In the lab, MgBa2B2O6 (R-3m) shows a volume of 12.38 Å³/atom (diffraction). WC gives rhombohedral MgBa2B2O6 (R-3m, no. 166) a mean atomic volume of 12.3 Å3/atom.
r2SCAN+D4 gives C7H8S (P21) (+3.6% biaxial strain in the (010) plane) a mean atomic volume of 10.7 Å3/atom.
PBEsol gives cubic MgBa2SeO6 (Fm-3m, no. 225) ((001) plane strained biaxially by +1.2%) a mean atomic volume of 12.6 Å3/atom.
In experiments on unstrained Rh2Eu (Fd-3m), the volume is 17.73 Å³/atom (diffraction). BEEF-vdW predicts that C15 Rh2Eu ((001) plane strained biaxially by -3.6%) has a mean atomic volume of 18.4 Å3/atom.